In experiments on SrIBr (Pnma) at ambient pressure, the optical gap is 5.7 eV (78 K). With HSE06+D3(BJ), we obtain for SrIBr (P4/nmm) (at 0.5 GPa) a theoretical band gap of 4.10 eV. With PBE+D3(BJ), we obtain for W2Se3Te (Imm2) (-3.6% biaxial strain in the (010) plane) a largest Se–ligand distance in the first coordination shell of 2.528 Å and a perpendicular strain ε⊥ along the (010) normal of 1.542 %. With PBE+D3, we obtain for ZnCdSe2 (P3m1) a second-order elastic constant C33 of 102.7 GPa and a second-order elastic constant C44 of 15.47 GPa. Measurements on unstrained Fe0.333Co0.333Ni0.333 (alloy, Fm-3m) find a saturation moment per atom of 1.702 μB (5 K, SQUID magnetometry). With PBE, we obtain for FeCoNi (Imm2) (+3% biaxial strain in the (001) plane, other dimensions held) a magnetic moment of 1.67 μB/atom. With PBEsol, we obtain for Al2GaIn3N6 (P3m1) a reciprocal of the direction-averaged inverse hole effective mass of 0.324 m0. Calculations on Cd4SeTe3 (Pm) with PBEsol yield a theoretical band gap of 0.39 eV. With PBEsol, we obtain for ZnBa2N2 (I4/mmm) (-1% biaxial strain in the (100) plane) a lowest zone-center optical phonon frequency (negative if imaginary) of 70.91 1/cm. In the lab, unstrained SiC (4H, P63mc) shows a band gap of 3.26 eV (below 5 K). With HSE06@PBE, we obtain for 4H-SiC (-1% biaxial strain in the (0001) plane) a theoretical band gap of 3.12 eV. With PBE+D3(BJ), we obtain for As4S3Te3 (P2/m) a G_Hill of 27.33 GPa and a modulus of elasticity (Hill average) of 67.46 GPa. Calculations on VHf3O8 (P-4m2) with PBE yield a V/N of 10.9 Å^3/atom. With LDA, we obtain for InAlN2 (P-4m2) an energy per atom referenced to the P-6m2 structure of -307.8 meV per atom. With PBEsol, we obtain for vacancy-ordered double perovskite Rb2SnBr6 (Fm-3m) (at 1 GPa) (remark: doubtful) a static k value of 7.8. Calculations on FeCuI4 (Cm) (-1.5% biaxial strain in the (001) plane) with rev-vdW-DF2 yield a largest I–ligand distance in the first coordination shell of 2.830 Å and a perpendicular strain ε⊥ along the (001) normal of 1.105 %. Calculations on Mo3WS2Se6 (Cm) with PBE+D3(BJ) yield a reciprocal of the direction-averaged inverse hole effective mass of 0.928 m0. Measurements on FeSb (NiAs type, P63/mmc) find a = 4.1, c = 5.1 Å. Measurements on FeSb (hexagonal, P63/mmc) find a density of 8.05 g/cm³ (X-ray diffraction). With PBE, we obtain for FeSb (P6_3/mmc) (spins alternating (0001) planes) a cell length a of 3.963 Å, a c-axis lattice parameter of 5.027 Å, a mass density of 8.626 g/cc and an average nearest-neighbor distance ⟨dNN⟩ of 2.562 Å. Calculations on TiSiO4 (P2) with B3LYP yield a theoretical band gap of 5.96 eV. Calculations on BaSrRu2O6 (Amm2) (+2.4% uniaxial strain along [100], other dimensions held) with PBEsol yield an electronic density of states near the Fermi level (within about 0.2 eV) of 0.680 states/eV per atom, a total energy per atom referenced to zero strain of 6.913 meV per atom and a uniaxial stress σ (positive in tension) of 7.580 GPa. Calculations on CdSnO2 (P4mm) with LDA (remark: doubtful: it includes the strain energy of another functional's geometry) yield a ΔHf of -1.28 eV per atom. Calculations on MoWS2Se2 (P3m1) (-4.5% biaxial strain in the (0001) plane) with PBE+D3(BJ) yield a perpendicular strain ε⊥ along the (0001) normal of 1.712 %. Calculations on InScN2 (P-6m2) (+3.6% uniaxial strain along [0001], other dimensions held) with PET-OMat-S (machine-learned potential) (remark: without LO-TO splitting) yield a maximum zone-center phonon frequency (no LO-TO splitting) of 523 1/cm. Calculations on Sc2YN3 (P-3m1) (-1.5% biaxial strain in the (0001) plane) with PBEsol yield a V/N of 11.9 Å^3/atom. With PBEsol, we obtain for Ni5Cu3In4 (P3m1) (+2% uniaxial strain along [0001]) a mean transverse normal strain of -0.508 %. With PBEsol+SOC, we obtain for a 2D slab of ScGe2SbS5 (+1% biaxial strain in its plane) (remark: doubtful) a conduction band minimum below the vacuum level of 5.77 eV. Experiment gives InN (P63mc) a Debye temperature of 660 K (calorimetric, fit over narrow temperature range, heat capacity Debye fit). Calculations on rocksalt InN (Fm-3m) with MACE-MPA-0 (machine-learned potential) yield a Debye characteristic temperature from elastic data of 475.9 K.